Computed values

When a neutral Li interstitial (Li_{i}) in LiI (P6_3mc) (under -1.2% of biaxial strain in the (0001) plane, 36-atom cell) is calculated with DFT (PBE), the net μ_spin per cell is 1 Bohr magnetons and the highest spin moment of any atom is 0.066 Bohr magnetons. We ran rSCAN on NbMoW2Se8 (Pmm2) (remark: doubtful: it includes the strain energy of another functional's geometry) and found that its E_form is -0.75 eV atom⁻¹. We ran WC on the FeNiB (110) surface (Fmmm) (7.1 Å film) and found that its net spin moment is 0.70 Bohr magnetons per atom. When a neutral Ni-site vacancy (V_{Ni}) (9-fold site) in Ni2Al5 (P6_3/mmc) (28-atom cell) is calculated with DFT-LDA, the DOS within ~0.4 eV of EF is 0.380 states/eV per atom. We ran DFT (PBEsol) on neutral interstitial C (C_{i}) in Ti3MoAl8 (Amm2) (36-atom cell) and found that its DOS within ~0.4 eV of EF is 0.552 states/eV per atom. We ran DFT-LDA on ordered Al0.5Ga1.5O3 (Cm) and found that its Ga2O3–Al2O3 mixing energy (C2/m endmembers as reference) is 7.665 meV atom⁻¹. When a vanadium-for-Ta substitution in TaMoCo3Ni3 (Amm2) (1 in 4) is calculated with PET-OMAD-S (machine-learned potential), the substitution energy is 0.42 eV. When the (100) surface of WPt3 (I4/mmm) (5.9 Å film) is calculated with r2SCAN meta-GGA, the work function Φ is 5.33 eV. When the (100) surface of MgZnHgTe3 (Imm2) (8.9 Å film) is calculated with DFT (PBE) (remark: doubtful: it includes the strain energy of another functional's geometry), the γ_surf is 0.25 J/m². When Al2NP (R-3m) is calculated with DFT (PBE), the minimum optical phonon frequency ω_min at the Γ point (imaginary modes negative) is 178.8 cm^-1. When diamond cubic Si (Fd-3m) is calculated with rSCAN, the atomic volume is 20.1 Å³ per atom. When Si (Fd-3m) is measured, the volume is 20.02 Å³/atom (diffraction). We ran r2SCAN+rVV10 on a sheet of tetragonal BiOI (P4/nmm) (3 layers) and found that its calculated VBM–CBM gap is 1.87 eV. Experimentally, bulk BiOI (matlockite (PbFCl type), P4/nmm) has a band gap of 1.89 eV (single crystal, indirect). When Nb2MoN3 (Cmcm) is calculated with DFT (PBE), the calculated VBM–CBM gap is 0.00 eV. When a neutral Si vacancy in beta-Si3N4 (P63/m) (28-atom cell, N-rich) is calculated with DFT (PBEsol), the formation energy is 9.09 eV. We ran DFT (PBE) on the (001) surface of GaBi (P4/nmm) (18.8 Å film) (remark: doubtful) and found that its DOS within ~0.2 eV of EF is 0.300 states/eV per atom. When a neutral Ge vacancy (next to 2 Ge, 4 Si, 4 Ti and 2 W) in WTiSiGe (Pmm2) (32-atom cell) is calculated with r2SCAN meta-GGA, the mean radial shift ⟨Δr⟩ of the defect's first neighbours (negative if inward) is -0.057 Å and the maximum host-atom displacement Δr_max is 0.141 Å. When the tetragonal LaC2 (110) surface (I4/mmm) (5.6 Å film) is calculated with DFT (PBE), the work function Φ is 2.22 eV. When Te substituting for As in B2NAs (P-4m2) (1 in 8) is calculated with DFT-LDA (remark: doubtful: it includes the strain energy of another functional's geometry), the substitution energy is 3.95 eV. When the (110) surface of MoGeSi (I4mm) (4.6 Å film) is calculated with DFT (PBEsol), the average nearest-neighbor distance ⟨dNN⟩ is 2.512 Å, the film thickness measured between the outermost atomic centers is 2.560 Å and the shortest interatomic distance d_min is 2.462 Å. We ran DFT (PBEsol) on a (10-10) film of AuCuSn2 (about 7 Å thick, with In for the outermost Sn) and found that its average nearest-neighbor distance ⟨dNN⟩ is 2.623 Å, its z_max − z_min of the atomic positions is 5.508 Å and its substituent–host NN distance in the slab is 2.624 Å. When CuInHfO4 (Imma) is calculated with rSCAN, the conduction-band effective mass is 0.53 m_0. We ran DFT (PBEsol) on the ordered Ga0.6Al0.4As0.2Sb0.8 (010) surface (Cm) (8.6 Å film) and found that its conduction band minimum below the vacuum level is 4.11 eV. When MoReS4 (Pmma) is calculated with r2SCAN meta-GGA, the calculated VBM–CBM gap is 0.00 eV. We ran r2SCAN meta-GGA on SrCaC2O6 (Pmc21) and found that its E_form is -2.47 eV atom⁻¹.